DFT results

At the MACE-MPA-0 (machine-learned potential) level, ScGaAl₂N₄ (scandium gallium aluminum nitride) [Pm, monoclinic] shows a GH of 80.53 GPa, a Hill-averaged Young's modulus of 207.0 GPa, a Poisson's ratio from the Hill-averaged bulk and shear moduli of 0.285, a polycrystalline longitudinal elastic wave velocity vl of 8.243 km/s, a polycrystalline shear wave velocity of 4.518 km/s and a Debye temperature (elastic) of 658.4 K.

According to MACE-MPA-0 (machine-learned potential), B3 MgO has a GH of 51.21 GPa, a Hill-averaged Young's modulus of 133.6 GPa, an elastic stiffness constant C11 of 146.9 GPa, an elastic stiffness constant C12 of 96.89 GPa and an elastic stiffness constant C44 of 82.42 GPa. As measured, MgO (NaCl type, Fm-3m) has a Young's modulus of 310 GPa (polycrystal). As measured, MgO (rock salt, Fm-3m) has a shear modulus of 130.3 GPa (single crystal, 300 K, Brillouin light scattering with XRD).

At the GFN1-xTB (tight binding) level, ordered Sn₀.₅Ge₀.₂₅Si₀.₂₅ [P-4m2, tetragonal] shows a GH of 15.83 GPa, a Hill-averaged Young's modulus of 43.96 GPa, an elastic stiffness constant C11 of 82.78 GPa, an elastic stiffness constant C12 of 60.32 GPa, an elastic stiffness constant C13 of 55.31 GPa and an elastic stiffness constant C33 of 84.05 GPa.

At the DFT-PBE level, pyrite-type CdS₂ [Pa-3, cubic] shows a GH of 21.70 GPa, a Hill-averaged Young's modulus of 57.81 GPa, an elastic stiffness constant C11 of 81.31 GPa, an elastic stiffness constant C12 of 45.45 GPa and an elastic stiffness constant C44 of 24.64 GPa.

According to EAM (force field), hcp Cu has a GH of 45.02 GPa, a Hill-averaged Young's modulus of 122.2 GPa, an elastic stiffness constant C11 of 221.4 GPa, an elastic stiffness constant C12 of 127.5 GPa, an elastic stiffness constant C13 of 80.80 GPa and an elastic stiffness constant C33 of 265.0 GPa. Experiment gives Cu (Fm-3m) a shear modulus of 48 GPa (bulk). Experiment gives Cu (phase not stated) a Young's modulus of 120 GPa (173 K).

According to optB88-vdW, CdCl₂ (cadmium chloride) [R-3m, rhombohedral] has a GH of 10.91 GPa, a Hill-averaged Young's modulus of 28.46 GPa, an elastic stiffness constant C11 of 53.45 GPa, an elastic stiffness constant C12 of 21.28 GPa and an elastic stiffness constant C13 of 14.55 GPa.

According to rigid-ion Morse (force field), cubic perovskite ZrBaO₃ (initial space group P4mm) has a GH of 104.3 GPa, a Hill-averaged Young's modulus of 262.3 GPa, an elastic stiffness constant C11 of 375.9 GPa, an elastic stiffness constant C12 of 82.81 GPa, an elastic stiffness constant C44 of 82.80 GPa and a total energy with respect to the Pm-3m structure of 0.00 meV per atom. In experiments on it, the shear modulus is 103 GPa (cubic perovskite) and the Young's modulus is 243 GPa.

According to EAM (force field), Ta₇W intermetallic [Im-3m, cubic] has a GH of 74.23 GPa, a Hill-averaged Young's modulus of 198.6 GPa, an elastic stiffness constant C11 of 276.0 GPa, an elastic stiffness constant C12 of 168.2 GPa and an elastic stiffness constant C44 of 91.96 GPa.

According to MACE-MPA-0 (machine-learned potential), PbSiGe₂ [P3m1, trigonal] has a GH of 21.74 GPa, a Hill-averaged Young's modulus of 57.62 GPa, an elastic stiffness constant C11 of 82.87 GPa, an elastic stiffness constant C12 of 40.10 GPa, an elastic stiffness constant C13 of 35.96 GPa and an elastic stiffness constant C33 of 106.6 GPa.

At the PET-MAD-S 1.6 (machine-learned potential) level, GaSc₅N₆ (gallium scandium nitride) [P-6m2, hexagonal] shows a GH of 70.00 GPa, a Hill-averaged Young's modulus of 183.1 GPa, a Poisson's ratio from the Hill-averaged bulk and shear moduli of 0.308, a polycrystalline longitudinal elastic wave velocity vl of 7.901 km/s, a polycrystalline shear wave velocity of 4.162 km/s and a Debye temperature (elastic) of 589.8 K.

According to PET-OMAD-S (machine-learned potential), GaIn₃Sb₂As₂ [P-4m2, tetragonal] has a GH of 23.18 GPa, a Hill-averaged Young's modulus of 59.98 GPa, an elastic stiffness constant C11 of 84.23 GPa, an elastic stiffness constant C12 of 22.68 GPa, an elastic stiffness constant C13 of 38.48 GPa and an elastic stiffness constant C33 of 68.73 GPa.

At the SevenNet-l3i5+D3(BJ) (machine-learned potential) level, Zn₂HfPbO₆ (zinc hafnium lead oxide) [R3, rhombohedral] shows a GH of 56.46 GPa, a Hill-averaged Young's modulus of 150.9 GPa, an elastic stiffness constant C11 of 255.9 GPa, an elastic stiffness constant C12 of 132.4 GPa, an elastic stiffness constant C13 of 106.5 GPa and an elastic stiffness constant C33 of 197.3 GPa.